ErScS3 (Pnma)
functional: DFT-r2SCAN
K_0: 82 GPa

Fe4B6O13 (I-42m)
functional: r²SCAN+U
mean atomic volume: 9.3 Å³ per atom

Ti2HSe (P4/nmm)
functional: r²SCAN+rVV10
K_0: 70 GPa

lithium ditungstate (P-1)
functional: DFT-r2SCAN
computed bandgap energy: 4.06 eV
measured: band gap 4.03 eV (powder, UV-Vis diffuse reflectance)

TiTaAuN (P6_3mc)
functional: DFT-r2SCAN
modulus of rigidity: 77 GPa
Young's modulus: 207 GPa

KBC7 (Pmmm)
functional: DFT-r2SCAN
mean atomic volume: 13.1 Å³ per atom

Ca3Cd2As2S2 (R-3m)
functional: DFT-HSE06
computed lowest direct bandgap: 2.01 eV

NaCo3O6 (Cmcm)
functional: DFT-r2SCAN
K_0: 79 GPa

Ti9Hg2C6F4 (P-31m)
functional: DFT-PBEsol
K_0: 77 GPa

AgAlSnS4 (I-4), point defect Be_Al
functional: the study of a defect (r²SCAN, along one configuration coordinate)
RT width of the acceptor PL band: 0.29 eV
HR factor of the defect: 7.3

HfMo7N12 (Cm)
functional: DFT-PBEsol
mass density: 7.62 g/cm³
decomposition energy ΔE_d (compound minus competing phases): 46 meV/atom
N(E_F): 0.22 per eV per atom

SrCaNd2Ga2O8 (P2_1)
functional: rev-vdW-DF2
E_f: -2.86 eV per atom

YV6S8 (P2/m)
functional: DFT-r2SCAN
E_f: -1.46 eV per atom

KFeGe2SiO8 (P-1)
functional: r²SCAN+U
K_0: 49 GPa

MnPd3Cd2 (P2/m)
functional: DFT-r2SCAN
mean atomic volume: 16.3 Å³ per atom

double perovskite barium indium niobate
functional: DFT-r2SCAN
modulus of rigidity: 87 GPa
Young's modulus: 221 GPa

scheelite strontium tungstate
functional: r²SCAN+U, scaled to measurement
photoluminescence (PL) emission energy of divalent manganese from r2SCAN with a Hubbard U correction: 2.32 eV

CuRh2Te4 (Fd-3m)
functional: r²SCAN+rVV10
net magnetic moment μ: 0.00 Bohr magnetons per atom

LaSb3S6 (P2_1/c)
functional: HSEsol
net magnetic moment μ: 0.00 Bohr magnetons per atom

Gd7Cu16TaO32 (P2)
functional: r²SCAN+U
mean atomic volume: 11.0 Å³ per atom

NaSnB3 (R-3m)
functional: DFT-r2SCAN
mass density: 3.78 g/cm³
decomposition energy ΔE_d (compound minus competing phases): 163 meV/atom
cohesive energy per atom: 4.54 eV per atom

nitronium hexafluoroantimonate (Cmmm)
functional: G0W0 with spin-orbit coupling
computed bandgap energy: 9.50 eV

Ca2MgSi3 (Pnnm)
functional: DFT-PBEsol
net magnetic moment μ: 0.00 Bohr magnetons per atom

CuAl3Si2O10 (Pca2_1)
functional: DFT-HSE06
computed bandgap energy: 2.59 eV